crystal  space group  case  theory  remark  volume per atom [A^3/atom]  experiment
NbMnP  Pnma, orthorhombic  -2% uniaxial strain along [010]  MACE-MPA-0 (machine-learned potential)  -  13.1  -
tetragonal perovskite PbTiO3  -  -1% uniaxial strain along [001]  PET-MAD-S 1.6 (machine-learned potential)  -  13.0  unstrained PbTiO3 (P4mm): volume = 12.62 Å³/atom (298 K, diffraction)
Ir3MnN  Pm-3m, cubic  -  DFT-PBE  not the ground state  13.6  -
Bi2O3  Fdd2, orthorhombic  -  DFT-PBEsol  -  16.4  Bi2O3 (P-421c): volume = 16.88 Å³/atom (diffraction)
Li6Fe5NiO12  C2/m, monoclinic  -  PBE+U  -  9.4  -
MoSi2C3  P3m1  -  DFT-PBE  -  11.3  -
HfSnS4  P-3m1, trigonal  -0.8% uniaxial strain along [11-20]  rev-vdW-DF2  -  22.4  -
Ca2ZnGe3H2  Pm  -  DFT-PBE  -  17.9  -
cubic perovskite CsPbBr3  -  -  DFT-PBEsol  -  40.3  volume = 40.45 Å³/atom (diffraction)
dreyerite (BiVO4)  -  +1.2% uniaxial strain along [110]  SevenNet-0 (machine-learned potential)  -  14.9  unstrained BiVO4 (I41/amd): volume = 14.63 Å³/atom (diffraction)
ScAuH2F2  R3m  at 4.5 GPa  PBE+D3(BJ)  -  12.2  -
YLuAl2O6  P-3m1, trigonal  at 5 GPa  DFT-PBEsol  -  11.1  -
NbRuCuAl  Pmmm, orthorhombic  -  DFT-r2SCAN  -  14.5  -
Hf3GeO8  P-43m, cubic  -  optB88-vdW  -  10.7  -
ZrS2  P21/c, monoclinic  +1.2% biaxial strain in the (001) plane  MACE-MPA-0+D3(BJ) (machine-learned potential)  -  19.5  -
CuSn4  Ccce  -1.5% biaxial strain in the (010) plane  DFT-r2SCAN  -  23.6  -